diaspore (AlO(OH)) (Pnma): calculated and measured properties

Bulk modulus
- calculated, HSE06+D3: 168 GPa
- calculated, PET-OMat, Reuss's bound at 300 K, on a structure that the potential relaxed and DFT didn't: 133 GPa
- calculated, MACE-MPA-0+D3(BJ) (machine-learned potential): 153.6 GPa
- calculated, hybrid DFT (HSE06): 155 GPa
- calculated, DFT (LDA): 178 GPa
- calculated, vdW-DF-cx: 157 GPa
- calculated, PBE+D3: 154 GPa
- calculated, SevenNet-0 (machine-learned potential): 156.7 GPa
- calculated, B3LYP: 144 GPa
- calculated, r²SCAN+D3: 161 GPa
- calculated, DFT (PBE): 141.8 GPa
- calculated, PBE0: 155 GPa
- calculated, HSEsol: 169 GPa
- calculated, DFT (PBEsol): 160 GPa
- expt.: 145.3 GPa (ultrasonics by Haussühl)

Shear modulus
- calculated, revPBE: 103 GPa
- calculated, PBE0: 120 GPa
- calculated, DFT (PBE): 110 GPa
- calculated, AM05: 120 GPa
- calculated, PBE+D3(BJ): 119.5 GPa
- calculated, revTPSS: 114 GPa
- calculated, B3LYP: 113 GPa
- calculated, DFT (LDA): 130 GPa
- calculated, hybrid DFT (HSE06): 121 GPa
- calculated, DFT (r2SCAN): 121 GPa
- calculated, LAK: 119 GPa
- calculated, BEEF-vdW: 104 GPa
- calculated, MACE-MPA-0+D3(BJ) (machine-learned potential): 113.8 GPa
- calculated, DFT (PBEsol): 120 GPa
- expt.: 117.2 GPa (by Brillouin spectroscopy, on a single crystal)

Volume
- calculated, PBEsol+D3(BJ): 7.25 Å³/atom
- calculated, AM05: 7.35 Å³/atom
- calculated, PBE+D3(BJ): 7.378 Å³/atom
- calculated, BLYP: 7.8 Å³/atom
- calculated, PBE+D3: 7.4 Å³/atom
- calculated, rev-vdW-DF2: 7.45 Å³/atom
- calculated, vdW-DF2: 7.93 Å³/atom
- calculated, PBE0: 7.35 Å³/atom
- calculated, DFT (LDA): 7.08 Å³/atom
- calculated, r²SCAN+D3: 7.28 Å³/atom
- calculated, DFT (PBEsol): 7.305 Å³/atom
- calculated, DFT (r2SCAN): 7.36 Å³/atom
- calculated, BEEF-vdW: 7.7 Å³/atom
- calculated, DFT (PBE): 7.589 Å³/atom
- expt.: 7.37 Å³/atom (diffraction)
- expt.: 7.38 Å³/atom (diffraction)

Density
- calculated, DFT (r2SCAN): 3.38 g/cm³
- calculated, DFT (PBE): 3.28 g/cm³
- calculated, r²SCAN+rVV10: 3.41 g/cm³
- calculated, r²SCAN+D4: 3.42 g/cm³
- calculated, PBE+D3(BJ): 3.375 g/cm³
- calculated, DFT (PBEsol): 3.409 g/cm³
- expt.: 3.38 g/cm³ (diaspore, 298 K)

Formation energy
- calculated, BEEF-vdW: -2.26 eV/atom
- calculated, DFT (LDA): -2.678 eV/atom
- calculated, r²SCAN0: -2.556 eV/atom
- calculated, hybrid DFT (HSE06): -2.392 eV/atom
- calculated, PBE0: -2.404 eV/atom
- calculated, PBE+D3: -2.348 eV/atom
- calculated, revPBE+D3: -2.261 eV/atom
- calculated, DFT (r2SCAN): -2.498 eV/atom
- calculated, r²SCAN+rVV10: -2.55 eV/atom
- calculated, DFT (PBEsol): -2.432 eV/atom
- calculated, PBE+D3(BJ): -2.379 eV/atom
- calculated, DFT (PBE): -2.303 eV/atom
- calculated, SevenNet-0 (machine-learned potential): -2.347 eV/atom
- calculated, vdW-DF3-opt2: -2.475 eV/atom
- expt.: -1000 kJ/mol, or -2.591 eV/atom (formation enthalpy, α, orthorhombic, 298.15 K)
- expt.: -2004.1 kJ/mol for Al2O2(OH)2, or -2.5964 eV/atom (formation enthalpy, diaspore, 298 K)
- expt.: -238.4 kcal/mol, or -2.585 eV/atom (formation enthalpy, diaspore)